Simulation summary

## tetragonal AgMgBa (#129)
PBEsol results
remark: without LO-TO splitting
maximum zone-center phonon frequency (no LO-TO splitting): 210 cm-1

## HfTi3Ga2 (P-3m1)
MACE-MPA-0 (machine-learned potential) results
remark: without LO-TO splitting
maximum zone-center phonon frequency (no LO-TO splitting): 240 cm-1

## rhombohedral TiBaO3 (#148), on the lattice of BaZrO3
PBEsol results
remark: without LO-TO splitting
maximum zone-center phonon frequency (no LO-TO splitting): 644 cm-1
observed: unstrained TiBaO3 (P4mm): highest zone-centre phonon = 519 cm⁻¹ (polycrystal, Raman)

## cubic InCuNiHf (#216)
LDA results
remark: without LO-TO splitting
maximum zone-center phonon frequency (no LO-TO splitting): 187 cm-1

## SrPd2SiP (I4mm)
PBEsol results
remark: without LO-TO splitting
maximum zone-center phonon frequency (no LO-TO splitting): 356 cm-1

## triclinic Zr2Hf4Mg3 (#2), at 3 GPa
PET-MAD-S 1.6 (machine-learned potential) results
remark: without LO-TO splitting
maximum zone-center phonon frequency (no LO-TO splitting): 246 cm-1

## monoclinic Zn3PCl3 (#6)
HSE06 results
remark: without LO-TO splitting
maximum zone-center phonon frequency (no LO-TO splitting): 403 cm-1

## K2TiCl2I4 (C2/m)
r²SCAN+D3(BJ)-ATM results
remark: without LO-TO splitting
maximum zone-center phonon frequency (no LO-TO splitting): 362 cm-1

## orthorhombic NiGe (Pnma), -3% biaxial strain in the (001) plane
HSE06 results
remark: without LO-TO splitting
maximum zone-center phonon frequency (no LO-TO splitting): 295 cm-1

## RuPt (R-3m)
r²SCAN results
remark: without LO-TO splitting
maximum zone-center phonon frequency (no LO-TO splitting): 274 cm-1

## tetragonal PtMg (#123)
PET-OMat-S (machine-learned potential) results
remark: without LO-TO splitting
maximum zone-center phonon frequency (no LO-TO splitting): 260 cm-1

## In2S (Cmcm), -4.5% biaxial strain in the (001) plane, other dimensions held
r²SCAN results
remark: without LO-TO splitting
maximum zone-center phonon frequency (no LO-TO splitting): 221 cm-1

## tetragonal Ga3AgAs2Se2 (#115), +1.2% biaxial strain in the (110) plane
PBEsol results
remark: without LO-TO splitting
maximum zone-center phonon frequency (no LO-TO splitting): 267 cm-1

## trigonal AlScYN3 (#156)
PET-OMAD-S (machine-learned potential) results
remark: without LO-TO splitting
maximum zone-center phonon frequency (no LO-TO splitting): 676 cm-1

## cubic TaFeF6 (#225), +2% uniaxial strain along [001]
PBEsol results
remark: without LO-TO splitting
maximum zone-center phonon frequency (no LO-TO splitting): 576 cm-1

## rhombohedral SnLa2MgO6 (#148), +0.8% uniaxial strain along [0001]
optPBE-vdW results
remark: without LO-TO splitting
maximum zone-center phonon frequency (no LO-TO splitting): 639 cm-1
observed: unstrained SnLa2MgO6 (P21/c): highest zone-centre phonon = 668.6 cm⁻¹ (powder, Raman)